Simulation summary

## monoclinic SnSiO4 (Cc, #9)
SevenNet-0 (machine-learned potential) results
B0: 19 GPa

## PdNi3 (P4/mmm)
PET-OMat-S (machine-learned potential) results
B0: 191 GPa

## trigonal MgSnN2 (P3m1, #156)
PBEsol+D3(BJ) results
B0: 122 GPa

## monoclinic SnGeBi4Se8 (C2/m, #12)
rVV10 results
B0: 40 GPa

## rhombohedral Hf4TiCN4 (R3m, #160)
MACE-MPA-0 (machine-learned potential) results
B0: 271 GPa

## tetragonal NaBa4Sb3O (I4/mcm, #140)
MACE-MPA-0+D3(BJ) (machine-learned potential) results
B0: 30 GPa

## hexagonal WSe3 (P6/mmm, #191)
DFT-LDA results
B0: 63 GPa

## cubic Li3Ga (Fm-3m, #225)
GGA-PBEsol results
B0: 29 GPa

## half-Heusler YPtSb
GGA-PBE results
B0: 98 GPa

## trigonal Hg6SSe5 (P3m1, #156)
PET-MAD-S 1.6 (machine-learned potential) results
B0: 48 GPa

## NaLaSbI (P4/mmm)
PBE+D3 results
B0: 39 GPa

## rhombohedral InAlPSb (R3m, #160), under 3 GPa pressure
GGA-PBEsol results
B0: 72 GPa

## orthorhombic AlGa2N3 (Imm2, #44), under 8 GPa pressure
PET-OMat-S (machine-learned potential) results
B0: 210 GPa

## face-centered cubic Rh
GGA-PBEsol results
B0: 291 GPa
experimental value: bulk modulus 275 GPa (fcc)

## rocksalt SnP (Fm-3m, #225)
DFT-LDA results
B0: 83 GPa

## trigonal Co3PdNi2 (P3m1, #156)
MACE-MPA-0 (machine-learned potential) results
B0: 197 GPa

## MgLa6Si (P4/mmm)
PET-OMAD-S (machine-learned potential) results
B0: 38 GPa

## trigonal MgCdZnS3 (P3m1, #156)
PET-OMAD-S+D3(BJ) (machine-learned potential) results
B0: 67 GPa

## InAlN2 (P3m1), on the lattice of ScAlN2
GGA-PBE results
B0: 190 GPa

## trigonal Cd5HgS3Se3 (P3m1, #156)
MACE-MPA-0 (machine-learned potential) results
B0: 44 GPa

## wurtzite AlN (P63mc)
DFT-LDA results
B0: 211 GPa
experimental value: bulk modulus 210 GPa (wurtzite, 300 K)

## tetragonal InAl2NAs2 (I-4m2, #119)
DFT-LDA results
B0: 87 GPa

## bcc Cu
EAM (force field) results
B0: 126 GPa
experimental value: Cu (Fm-3m): bulk modulus 135.3 GPa (single crystal, from literature single-crystal elastic constants)

## SnZrO3 (Pm-3m)
MACE-MPA-0 (machine-learned potential) results
B0: 159 GPa